With PET-OMAD-S (machine-learned potential), we obtain for hexagonal BaAgBi (P6$_{3}$/mmc, hexagonal) a lowest q = 0 optical phonon frequency ν$_{opt}$ (minus sign if imaginary) of 28.52 cm⁻¹.
Calculations on cubic SrTiIrGa (F$\bar{4}$3m, cubic) with PBEsol+DMFT yield a largest long-lived d-shell local moment in the paramagnetic state of 0.051 μ_B and a maximum equal-time d-shell moment of 1.673 μ_B.
With PET-OMat-S (machine-learned potential), we obtain for SrCa5S2Se4 (C2/m) a ΔE$_{f}$ of -2.06 eV atom⁻¹.
Calculations on orthorhombic TiGeO$_{4}$ (Cmmm, orthorhombic) with DFT (PBEsol) (remark: without LO-TO splitting) yield an ω$_{max}$(Γ) of 800 cm⁻¹.
With optB88-vdW, we obtain for cubic Ba$_{3}$MgO (Pm$\bar{3}$m, cubic) (-1% biaxial strain parallel to (001)) a theoretical E$_{gap}$ of 0.00 eV.
With DFT (PBEsol), we obtain for TaWSi2C4 (P3m1) an incompressibility of 225 GPa.
Calculations on triclinic ordered Mg$_{0.5}$Zn$_{0.5}$Se$_{0.5}$S$_{0.5}$ (P1, triclinic) (+1.2% biaxial strain parallel to (001)) with B3LYP yield a theoretical direct gap E$_{g}$,dir of 3.257 eV.
Calculations on rhombohedral CS$_{14}$ (R$\bar{3}$m, rhombohedral) (at p = 1.5 GPa) with r2SCAN+D3(BJ) (remark: without LO-TO splitting) yield an ω$_{max}$(Γ) of 1551 cm⁻¹.
With TM, we obtain for ScHf2Zr2 (C2/m) a cell volume per atom of 22.6 Å³/atom.
Calculations on orthorhombic SrCa$_{4}$Bi$_{2}$O$_{2}$ (Pmm2, orthorhombic) with r2SCAN0 yield a cell volume per atom of 25.0 Å³/atom.
Calculations on rhombohedral ordered In$_{0.6}$Ga$_{0.4}$P$_{0.6}$Sb$_{0.4}$ (R3m, rhombohedral) with DFT (PBEsol) yield a ΔE$_{f}$ of -0.10 eV atom⁻¹.
Calculations on monoclinic ordered Si$_{0.25}$Ge$_{0.75}$O$_{2}$ (P2/m, monoclinic) with HLE17 yield a theoretical direct gap E$_{g}$,dir of 2.629 eV.
With hybrid DFT (HSE06), we obtain for MgZn4Se2Te3 (I-4m2) (+1.2% uniaxial strain along [001]) a lattice parameter a of 4.251 Å, a lattice parameter c of 30.29 Å, a crystallographic density D$_{x}$ of 5.014 g/cm³, an average distance from each atom to its closest neighbor of 2.592 Å, a smallest first-neighbour distance of magnesium of 2.590 Å and a longest Mg bond length in the first coordination shell of 2.590 Å.
With DFT-LDA, we obtain for tetragonal Ta$_{3}$TiW$_{4}$ (P4/mmm, tetragonal) a cell volume per atom of 16.0 Å³/atom.
With DFT (PBEsol), we obtain for B1 AlN (-0.5% biaxial strain parallel to (001)) a strain-induced change in total energy of 0.676 meV atom⁻¹ and a mean in-plane normal stress in the tension-positive convention of -2.558 GPa.
With DFT (r2SCAN), we obtain for 2H-Au (uniaxial [11$\bar{2}$0] strain of +1%, laterally clamped) a theoretical E$_{gap}$ of 0.00 eV. Experimentally, unstrained Au (Fm-3m) has a band gap of 0 eV (a metal, no gap).
Calculations on trigonal Ac$_{2}$S$_{2}$Te (P$\bar{3}$m1, trigonal) with rVV10 yield a theoretical E$_{gap}$ of 2.17 eV.
With hybrid DFT (HSE06), we obtain for cubic MnFeNiGa (F$\bar{4}$3m, cubic) (at p = 10 GPa) a density of states within about 0.2 eV of the Fermi energy of 0.812 states/eV per atom and a spin polarization P close to the Fermi level of -67.79 %.
Calculations on tetragonal Ti$_{3}$Sn (I4/mmm, tetragonal) with CHGNet 0.3.0 (machine-learned potential) yield a cell volume per atom of 18.0 Å³/atom.
With GW (G0W0 from HSE06), we obtain for tetragonal O (P4$_{2}$/mnm, tetragonal) (at p = 3 GPa) a theoretical E$_{gap}$ of 7.43 eV.
With DFT (r2SCAN), we obtain for tetragonal CuAuZnGeSe$_{4}$ (I$\bar{4}$, tetragonal) (fixed CuAuZnGeS$_{4}$ cell) a theoretical E$_{gap}$ of 0.53 eV.
Calculations on trigonal Al$_{3}$BN$_{3}$Sb (P3m1, trigonal) with r2SCAN+SOC yield a density of states within about 0.2 eV of the Fermi energy of 0.119 states/eV per atom.
With DFT (PBEsol), we obtain for rhombohedral Mg$_{2}$Zn$_{5}$O$_{7}$ (R3m, rhombohedral) a lowest q = 0 optical phonon frequency ν$_{opt}$ (minus sign if imaginary) of 45.09 cm⁻¹.
Calculations on Ag2HgSiS2Se2 (Fmm2) with DFT-LDA yield a ΔE$_{f}$ of -0.31 eV atom⁻¹.
With DFT (PBEsol), we obtain for rhombohedral ordered K$_{2}$S$_{0.5}$Te$_{0.5}$ (R$\bar{3}$m, rhombohedral) (remark: without LO-TO splitting) an ω$_{max}$(Γ) of 175 cm⁻¹.
With DFT (r2SCAN), we obtain for tetragonal ZrAlC$_{2}$ (P4/mmm, tetragonal) a Debye temperature (elastic) of 676.7 K.
With DFT-LDA, we obtain for rhombohedral Sb$_{2}$Te$_{3}$ (uniaxial strain ε = +1.6% along [1$\bar{1}$00]) a strain-induced change in total energy of 1.365 meV atom⁻¹ and a σ (uniaxial, tension positive) of 0.879 GPa.
Calculations on tetragonal HfTiMnPt (P4mm, tetragonal) with HSE03 yield a density of states within about 0.2 eV of the Fermi energy of 0.426 states/eV per atom and a Fermi-surface average of v$_{F}$ of 4.822 10⁵ m/s.
With hybrid DFT (HSE06), we obtain for hexagonal PbTe (P6$_{3}$/mmc, hexagonal) (uniaxial strain ε = +1.6% along [11$\bar{2}$0]) a theoretical E$_{gap}$ of 0.34 eV. Measurements on unstrained PbTe (cubic, Fm-3m) find a band gap of 0.31 eV (298 K).
With hybrid DFT (HSE06), we obtain for tetragonal In$_{2}$SbSe (P4/mmm, tetragonal) (fixed In$_{2}$SbTe cell) (remark: without LO-TO splitting) an ω$_{max}$(Γ) of 134 cm⁻¹.
Calculations on Ta3In (P4/mmm) with hybrid DFT (HSE06) yield a lowest q = 0 optical phonon frequency ν$_{opt}$ (minus sign if imaginary) of 112.3 cm⁻¹.
Calculations on ZrPtSSe3 (P3m1) (+1.5% biaxial strain in the (0001) plane) with SCAN+rVV10 yield a strain-induced change in total energy of 5.342 meV atom⁻¹ and a mean in-plane normal stress in the tension-positive convention of 2.506 GPa.